Calculated properties

We ran PBEsol on the (10-11) surface of NbCo6Ge6 (space group P6/mmm) (11.2 Å film) and found that its density of states within about 0.2 eV of the Fermi energy is 0.729 states/eV per atom.

When a substitutional O impurity at the N site (site 2 of 2) in β-silicon nitride (substituted fraction x = 1/16) is calculated with PBE (remark: doubtful), the net spin magnetic moment per cell is 0.106 μ_B and the largest on-site spin moment is 0.009 μ_B.

When Ta3Nb3C5N (space group C2) is calculated with PBE, the calculated energy band gap is 0.00 eV.

We ran SevenNet-l3i5+D3(BJ) (machine-learned potential) on In4Al4AsP3Sb4 (space group R3m) and found that its single-crystal elastic constant C44 is 20.33 GPa, its Γ-point frequency of the computational cell's topmost phonon branch is 430.1 cm-1 and its enthalpy of mixing ΔH_mix from the R3m end members InAlAsSb and InAlPSb is -3.363 meV per atom.

When a thin film exposing the (100) face of BaZn2Sn2 (thickness ≈ 7 Å, Cs substituted for the outermost Ba) is calculated with WC, the density of states within about 0.2 eV of the Fermi energy is 0.522 states/eV per atom.

We ran PET-OMat-S (machine-learned potential) on LaBr2Cl (space group Pm) and found that its E_f is -2.33 eV per atom.

When a substitutional Hf impurity at the Y site in AlB2-type yttrium diboride (space group P6/mmm) (substituted fraction x = 1/8) is calculated with LDA (remark: doubtful: it includes the strain energy of another functional's geometry), the energy of substitution is -1.09 eV.

When a substitutional Nb impurity at the Zr site (site 1 of 2) in HfZr3O8 (space group Amm2) (substituted fraction x = 1/6) is calculated with PBE, the calculated widest DOS gap near the Fermi level EF is 3.313 eV and the calculated highest occupied to lowest unoccupied eigenvalue gap is 0.000 eV.

We ran PBEsol on HfVSe4 (space group P2/m) and found that its magnetic moment per atom is 0.19 μB/atom.

We ran PBE on GaScAl2N4 (space group Pm) and found that its electron effective mass is 0.27 m_e.

We ran LDA on SnSiGeC (space group Pmm2) (remark: doubtful: it includes the strain energy of another functional's geometry) and found that its enthalpy of mixing ΔH_mix from the P-4m2 end members SnSiGe2 and SnSiC2 is 220.6 meV per atom.

We ran HSEsol on the tellurium (0001) surface (space group P3_121) (11.9 Å thick film) (remark: doubtful: the step to a band edge, which was taken from another method's bands, may not hold here) and found that its calculated energy band gap is 0.00 eV. Experiment gives bulk Te (P3121) a band gap of 0.34 eV (crystalline Te).

We ran r2SCAN on Si3As3N (space group P6_3/m) and found that its unit cell dimension a is 9.255 angstrom, its unit-cell parameter c is 3.830 angstrom, its calculated density is 3.776 g/cm^3, its mean nearest-neighbor separation is 2.010 angstrom and its shortest interatomic distance is 1.748 angstrom.

When Hf4CN2 (space group I4/mmm) is calculated with LDA, the E_f is -1.52 eV per atom.

When the OsSnS (100) surface (space group Pmn2_1) (7.6 Å thick film) is calculated with PBEsol, the CBM depth below vacuum is 4.37 eV.

We ran r2SCAN on a neutral vacant In site in ScInN2 (space group R-3m) (calculated in a cell of 28 atoms) and found that its average nearest-neighbor outward relaxation at the defect site is 0.127 angstrom and its largest displacement of a host atom is 0.129 angstrom.

We ran PBEsol on zinc indium selenide (space group Aem2) and found that its electron effective mass is 0.09 m_e.

We ran PBEsol on the silver(I) sulfide (010) surface (space group Cmcm) (6.9 Å thick film) and found that its CBM depth below vacuum is 4.24 eV. As measured, Ag2S (P21/c) has an electron affinity of 3.66 eV.

We ran PBE on the (10-10) surface of 4H-SiC (space group P63mc) (5.3 Å film, hydrogen-capped) and found that its CBM depth below vacuum is 1.61 eV.

We ran PBE on Nb2VSn (space group Ama2) and found that its density of states within about 0.2 eV of the Fermi energy is 1.395 states/eV per atom.

When the fcc metallic rhodium (111) surface (4.4 Å thick film) is calculated with PBEsol, the γ_surf is 2.42 J/m².

When a neutral Ta-on-V antisite in Ti2TaVSi4 (space group Pmm2) (32-atom cell, from the pure elements) is calculated with PET-OMat-S (machine-learned potential), the energy of formation is 0.11 eV.

We ran PBE on NbWMo2Te8 (space group P-6m2) (remark: doubtful: it includes the strain energy of another functional's geometry) and found that its E_f is -0.26 eV per atom.

We ran PBE+D3(BJ) on LiO4I (space group I4_1/a) and found that its lowest ω_opt(Γ) (< 0 if imaginary) is 60.70 cm-1, its average ε∞ is 3.945 and its n_avg (long-wavelength limit, mean over directions) is 1.986.

When the dhcp cobalt (0001) surface (9.9 Å thick film) is calculated with PBEsol, the γ_surf is 2.57 J/m². In the lab, Co (phase not stated) shows a mean surface energy of 1.95 J/m² (at melting point).

We ran PBEsol on iron sesquisulfide (space group R-3c) (remark: doubtful) and found that its density of states within about 0.2 eV of the Fermi energy is 0.377 states/eV per atom.

When ScSbSeTe2 (space group R3m) is calculated with PBE+D3(BJ), the calculated lowest direct bandgap is 0.795 eV.

When the Si2CGe (11-20) surface (space group R3m) (6.9 Å thick film) is calculated with revPBE, the work function φ is 4.28 eV.

When the PtNiSi2 (010) surface (space group Pmc2_1) (5.8 Å thick film) is calculated with PBEsol, the mean nearest-neighbor separation is 2.301 angstrom, the distance between the top and bottom atomic planes of the slab is 4.517 angstrom and the shortest interatomic distance is 2.276 angstrom.

When fergusonite lanthanum niobate (space group C2/c) is calculated with SevenNet-0 (machine-learned potential) (remark: doubtful), the Poisson's ratio (Hill) is 0.374, the longitudinal sound speed in the polycrystalline material is 5.061 km s⁻¹, the vt (polycrystal) is 2.270 km s⁻¹ and the Debye temperature derived from elastic moduli is 312.4 K.

When FeAl (space group Pm-3m) is calculated with LDA, the density of states within about 0.2 eV of the Fermi energy is 1.123 states/eV per atom, the average band velocity magnitude at EF is 3.172 10⁵ m/s, the electron spin polarization in an energy window around EF is -59.35 % and the largest on-site spin moment is 0.617 μ_B. Experiment gives FeAl (Pm-3m) an ordered moment of 0 μB (for Fe).

We ran PET-OMat-S (machine-learned potential) on the tetragonal tungsten disilicide (001) surface (15.6 Å thick film) and found that its γ_surf is 2.27 J/m².